formula	space group	system	theory	cell volume per atom [Å3/atom]	measured
trigonal Pt4Cu3AgSb8	P-3m1, trigonal	-	PBEsol	20.4	-
tetragonal PbCdF4	P4/mmm, tetragonal	-	r²SCAN	15.1	-
monoclinic Pb6S5Se	C2/m, monoclinic	-	HSE06	27.0	-
rock-salt HfN	Fm-3m	-1.2% uniaxial strain along [111]	revTPSS	11.4	unstrained HfN (Fm-3m): volume 11.53 Å³/atom (diffraction)
triclinic C6H4BrNO2	P1, triclinic	at 2 GPa	r2SCAN+D3(BJ)	10.3	-
C20H16Br2	P-1	at 4.5 GPa	rVV10	8.6	C20H16Br2 (P-1) at ambient pressure: volume 10.60 Å³/atom (133 K, diffraction)
rhombohedral V2Fe2Co3	R3m, rhombohedral	-	r²SCAN	11.9	-
cubic NaAg2AlF6	Fm-3m, cubic	at 4.5 GPa	r²SCAN	11.6	-
monoclinic TaNiPt	C2/m, monoclinic	at 4.5 GPa	CHGNet 0.3.0 (machine-learned potential)	14.5	-
orthorhombic Nb3VO8	Pmmm, orthorhombic	-	MACE-MPA-0 (machine-learned potential)	12.0	-
orthorhombic Fe3Pd	Pmmn, orthorhombic	-	HSE06	13.6	Fe3Pd (Pm-3m): volume 13.91 Å³/atom (diffraction)
orthorhombic Cs2Cu2ZrTe4	C222, orthorhombic	-	HSE06	34.8	-
monoclinic C13H10N4Te5	C2, monoclinic	-	r2SCAN+D3(BJ)	14.7	-
CoNiAl3	Imm2	+1% biaxial strain in the (100) plane	PBEsol	13.1	-
N-Nb2O5	-	-	MACE-MPA-0 (machine-learned potential)	14.9	Nb2O5 (C2/c): volume 11.91 Å³/atom (diffraction)
NiAs-type BaO	-	-2.4% biaxial strain in the (11-20) plane	r²SCAN	20.0	-
Pt3Al	Pm-3m	-	vdW-DF3-opt2	14.8	-
Fe7Ni2	P-31m	-	MACE-MPA-0 (machine-learned potential)	11.7	-
CaIrAlSn	Cmc21	at 2 GPa	r²SCAN	20.3	-
tetragonal Sr2NiO3I	P4/nmm, tetragonal	-	r²SCAN	18.2	-
VZnGa	P63/mmc	-	r2SCAN+D3(BJ)	13.9	-
monoclinic NaTiSe2	C2/c, monoclinic	-	r²SCAN	23.4	-
C5H12Cl2N4OZn	P-1	-	LDA	9.5	volume 11.14 Å³/atom (100 K, diffraction)
orthorhombic VTe	Cmcm, orthorhombic	-2% biaxial strain in the (001) plane	PBEsol	20.6	unstrained VTe (P63/mmc): volume 20.61 Å³/atom (diffraction)
orthorhombic PdNi3B2	Fmm2, orthorhombic	-1% uniaxial strain along [100]	r²SCAN	9.4	-
hexagonal In2Bi3Sb	P-6m2, hexagonal	-3% uniaxial strain along [0001]	PET-MAD-S 1.6 (machine-learned potential)	29.9	-
orthorhombic HgZn3S2Se2	Pmm2, orthorhombic	-	PBEsol	22.2	-
B2 NiHf	Pm-3m, cubic	-	mBEEF	15.4	-
tetragonal NbAg3	P4/nmm, tetragonal	-1% uniaxial strain along [001]	LDA	16.2	-
tetragonal TaSbRh6	P4/mmm, tetragonal	-3.6% uniaxial strain along [110]	r²SCAN	14.5	-
2H-BaNiO3	P6_3/mmc, hexagonal	+2% biaxial strain in the (0001) plane	PBEsol	13.3	unstrained BaNiO3 (P63/mmc): volume 13.20 Å³/atom (diffraction)
tetragonal Mo10B4AsP	I422, tetragonal	+2% uniaxial strain along [100]	PBEsol	12.5	-